First-principles data

Calculations on OsZr (Pm-3m) with DFT-PBE yield a volumetric mass density of 13.24 g/cm3, an average nearest-neighbour interatomic distance of 2.841 angstrom, a cell parameter a of 3.281 angstrom and an average of the 8 shortest interatomic distances from the Os site of 2.841 angstrom. Experimentally, OsZr (Pm-3m) has a = 3.263 Å (diffraction). Calculations on Co2Pt2GeSi3 (Pm) with DFT-PBEsol yield a volumetric mass density of 10.33 g/cm3, an average nearest-neighbour interatomic distance of 2.321 angstrom, a cell parameter a of 5.306 angstrom, a unit cell dimension b of 3.400 angstrom, a lattice parameter c of 5.926 angstrom and a conventional unit-cell parameter β of 90.14 deg. Calculations on CaZnCd2F8 (Immm) with DFT-PBEsol yield a volumetric mass density of 4.603 g/cm3, an average nearest-neighbour interatomic distance of 2.118 angstrom, a cell parameter a of 6.830 angstrom, a unit cell dimension b of 7.109 angstrom, a lattice parameter c of 7.167 angstrom and an average of the 6 shortest interatomic distances from the Ca site of 2.244 angstrom. Calculations on SiO2 (I41/amd) (under 9 GPa) with DFT-PBEsol yield a volumetric mass density of 3.985 g/cm3, an average nearest-neighbour interatomic distance of 1.754 angstrom and a shortest interatomic distance involving Si of 1.754 angstrom. In the lab, SiO2 (phase not stated) at ambient pressure shows a density of 2.65 g/cm³ (crystalline). With DFT-PBEsol, we obtain for rock-salt VO (Fm-3m) (ε_biax = -1.5% in the (110) plane) a volumetric mass density of 6.089 g/cm3, an average nearest-neighbour interatomic distance of 2.064 angstrom, a shortest bond length from V to its first coordination sphere of 2.064 angstrom, a distance from V to its farthest first-shell neighbor of 2.106 angstrom and a (110) out-of-plane strain of 2.272 %. When unstrained VO (NaCl structure, Fm-3m) is measured, the density is 5.6 g/cm³ (about 15% Schottky vacancies, pyknometry). Calculations on CsKH6HfO6 (R3) with DFT-r2SCAN yield a volumetric mass density of 4.285 g/cm3, an average nearest-neighbour interatomic distance of 1.301 angstrom and a cell parameter a of 6.952 angstrom. With DFT-PBEsol, we obtain for HgBe3S2Te2 (P3m1) a volumetric mass density of 5.463 g/cm3, an average nearest-neighbour interatomic distance of 2.270 angstrom, a cell parameter a of 3.865 angstrom, a lattice parameter c of 25.70 angstrom and an average of the 4 shortest interatomic distances from the Be site of 2.337 angstrom. Calculations on BaCaVO4 (I4mm) with DFT-PBEsol yield a volumetric mass density of 5.265 g/cm3, an average nearest-neighbour interatomic distance of 2.099 angstrom, a cell parameter a of 3.811 angstrom, a lattice parameter c of 12.70 angstrom and an average of the 9 shortest interatomic distances from the Ba site of 2.700 angstrom. With DFT-PBEsol, we obtain for CuAu-I-type GaSb0.5As0.5 a volumetric mass density of 5.463 g/cm3, an average nearest-neighbour interatomic distance of 2.522 angstrom, a cell parameter a of 4.164 angstrom, a lattice parameter c of 5.891 angstrom and an average of the 4 shortest interatomic distances from the Sb site of 2.611 angstrom. With DFT-PBEsol, we obtain for Mg2STe (P3m1) a volumetric mass density of 3.137 g/cm3, an average nearest-neighbour interatomic distance of 2.549 angstrom, a cell parameter a of 4.256 angstrom, a lattice parameter c of 21.08 angstrom and an average of the 4 shortest interatomic distances from the Mg site of 2.624 angstrom. With DFT-r2SCAN, we obtain for PdP2 (C2/c) a volumetric mass density of 5.538 g/cm3, an average nearest-neighbour interatomic distance of 2.254 angstrom, a cell parameter a of 6.891 angstrom, a unit cell dimension b of 5.859 angstrom, a lattice parameter c of 5.880 angstrom and a conventional unit-cell parameter β of 121.7 deg. Experiment gives PdP2 (C2/c) a density of 5.631 g/cm³ (monoclinic, single crystal, X-ray density, single-crystal X-ray diffraction). Calculations on WCrAlC (P63mc) with DFT-PBEsol yield a volumetric mass density of 9.501 g/cm3, an average nearest-neighbour interatomic distance of 2.167 angstrom, a cell parameter a of 2.912 angstrom, a lattice parameter c of 13.08 angstrom and an average of the 3 shortest interatomic distances from the W site of 2.107 angstrom. Calculations on MgCo4O5 (I-4) with DFT-PBEsol yield a volumetric mass density of 5.162 g/cm3, an average nearest-neighbour interatomic distance of 1.911 angstrom, a cell parameter a of 6.989 angstrom, a lattice parameter c of 4.479 angstrom and an average of the 4 shortest interatomic distances from the Co site of 1.943 angstrom. Calculations on Pb2Hg3SeTe4 (Imm2) with DFT-r2SCAN yield a volumetric mass density of 7.219 g/cm3, an average nearest-neighbour interatomic distance of 2.825 angstrom, a cell parameter a of 4.583 angstrom, a unit cell dimension b of 27.40 angstrom, a lattice parameter c of 5.882 angstrom and an average of the 4 shortest interatomic distances from the Pb site of 3.195 angstrom. With DFT-PBE, we obtain for AgLaO2 (I41/amd) a volumetric mass density of 6.783 g/cm3, an average nearest-neighbour interatomic distance of 2.432 angstrom, a cell parameter a of 4.733 angstrom, a lattice parameter c of 12.19 angstrom and an average of the 6 shortest interatomic distances from the La site of 2.450 angstrom. With DFT-PBE, we obtain for Ti3Ag (Pm-3m) (ε_biax = -2% in the (001) plane) a volumetric mass density of 6.158 g/cm3, an average nearest-neighbour interatomic distance of 2.839 angstrom, a shortest bond length from Ag to its first coordination sphere of 2.839 angstrom, a distance from Ag to its farthest first-shell neighbor of 2.907 angstrom and a (001) out-of-plane strain of 2.626 %. Calculations on PtAgAu2 (P2/m) with DFT-PBEsol yield a volumetric mass density of 17.74 g/cm3, an average nearest-neighbour interatomic distance of 2.808 angstrom, a cell parameter a of 5.010 angstrom, a unit cell dimension b of 2.821 angstrom, a lattice parameter c of 13.84 angstrom and a conventional unit-cell parameter β of 90.55 deg. Calculations on BaMgPCl (P4/nmm) with DFT-PBEsol yield a volumetric mass density of 3.502 g/cm3, an average nearest-neighbour interatomic distance of 2.659 angstrom, a cell parameter a of 4.986 angstrom, a lattice parameter c of 8.701 angstrom and an average of the 4 shortest interatomic distances from the P site of 2.634 angstrom. With DFT-PBE, we obtain for GeTaCSn (Pmm2) a volumetric mass density of 8.002 g/cm3, an average nearest-neighbour interatomic distance of 2.256 angstrom, a cell parameter a of 3.307 angstrom, a unit cell dimension b of 3.742 angstrom, a lattice parameter c of 6.444 angstrom and an average of the 2 shortest interatomic distances from the Ta site of 2.080 angstrom. Calculations on CaZrTe3 (P63/mmc) with DFT-PBE yield a volumetric mass density of 5.228 g/cm3, an average nearest-neighbour interatomic distance of 3.072 angstrom, a cell parameter a of 7.657 angstrom, a lattice parameter c of 6.432 angstrom and an average of the 12 shortest interatomic distances from the Ca site of 3.815 angstrom. Calculations on HfSi3O8 (C2) with DFT-PBEsol yield a volumetric mass density of 3.054 g/cm3, an average nearest-neighbour interatomic distance of 1.657 angstrom, a unit cell dimension b of 7.651 angstrom and a conventional unit-cell parameter β of 90.14 deg. Calculations on ordered Sc0.5Ga0.5N (C2/m) with DFT (LDA) yield a volumetric mass density of 5.847 g/cm3, an average nearest-neighbour interatomic distance of 2.116 angstrom, a cell parameter a of 10.13 angstrom, a unit cell dimension b of 3.062 angstrom, a lattice parameter c of 5.288 angstrom and a conventional unit-cell parameter β of 98.82 deg. With DFT-PBE, we obtain for NiAl (Pmmn) a volumetric mass density of 5.634 g/cm3, an average nearest-neighbour interatomic distance of 2.466 angstrom, a cell parameter a of 2.740 angstrom, a unit cell dimension b of 3.615 angstrom, a lattice parameter c of 5.098 angstrom and an average of the 10 shortest interatomic distances from the Al site of 2.605 angstrom. As measured, NiAl (Pm-3m) has a density of 5.86 g/cm³. With DFT (LDA), we obtain for BiAlO2Te (I4mm) a volumetric mass density of 7.630 g/cm3, an average nearest-neighbour interatomic distance of 2.236 angstrom, a cell parameter a of 3.707 angstrom and an average of the 4 shortest interatomic distances from the Al site of 1.871 angstrom. Calculations on ordered WS1.5Se0.5 (P3m1) with PBE+D3(BJ) yield a volumetric mass density of 8.361 g/cm3, an average nearest-neighbour interatomic distance of 2.430 angstrom, a cell parameter a of 3.183 angstrom, a lattice parameter c of 12.29 angstrom and an average of the 6 shortest interatomic distances from the W site of 2.440 angstrom. Calculations on HfNbAl3C4 (P-6m2) with DFT-PBEsol yield a volumetric mass density of 6.518 g/cm3, an average nearest-neighbour interatomic distance of 2.072 angstrom, a cell parameter a of 3.296 angstrom, a lattice parameter c of 21.68 angstrom and an average of the 6 shortest interatomic distances from the Nb site of 2.325 angstrom. With DFT-PBE, we obtain for P2TaOsO8 (I-4) a volumetric mass density of 7.627 g/cm3, an average nearest-neighbour interatomic distance of 1.690 angstrom, a cell parameter a of 4.789 angstrom, a lattice parameter c of 10.65 angstrom and an average of the 8 shortest interatomic distances from the P site of 2.200 angstrom. Calculations on K2AgFeF6 (Fm-3m) with DFT-PBEsol yield a volumetric mass density of 3.796 g/cm3, an average nearest-neighbour interatomic distance of 2.196 angstrom, a cell parameter a of 8.540 angstrom and an average of the 6 shortest interatomic distances from the Fe site of 1.940 angstrom. Calculations on PbSnSSe (P4/mmm) with DFT-r2SCAN yield a volumetric mass density of 6.688 g/cm3, an average nearest-neighbour interatomic distance of 2.997 angstrom, a cell parameter a of 4.254 angstrom, a lattice parameter c of 5.994 angstrom and an average of the 6 shortest interatomic distances from the Sn site of 3.004 angstrom. With DFT (LDA), we obtain for MnGeO4 (Cmmm) (remark: not the ground state) a volumetric mass density of 5.848 g/cm3, an average nearest-neighbour interatomic distance of 1.864 angstrom, a cell parameter a of 6.159 angstrom, a unit cell dimension b of 6.209 angstrom, a lattice parameter c of 2.845 angstrom and an average of the 6 shortest interatomic distances from the Ge site of 1.877 angstrom. With DFT-r2SCAN, we obtain for B2 MgPd (+1% strain applied along the [001] axis) a volumetric mass density of 6.938 g/cm3, an average nearest-neighbour interatomic distance of 2.729 angstrom, a shortest bond length from Pd to its first coordination sphere of 2.729 angstrom, a distance from Pd to its farthest first-shell neighbor of 2.729 angstrom and a strain averaged over the two transverse directions of -0.664 %. With DFT-PBEsol, we obtain for SiGeSeS3 (P1) a volumetric mass density of 3.240 g/cm3, an average nearest-neighbour interatomic distance of 2.182 angstrom, a cell parameter a of 5.575 angstrom, a unit cell dimension b of 5.682 angstrom, a lattice parameter c of 5.923 angstrom and an average of the 4 shortest interatomic distances from the Si site of 2.176 angstrom.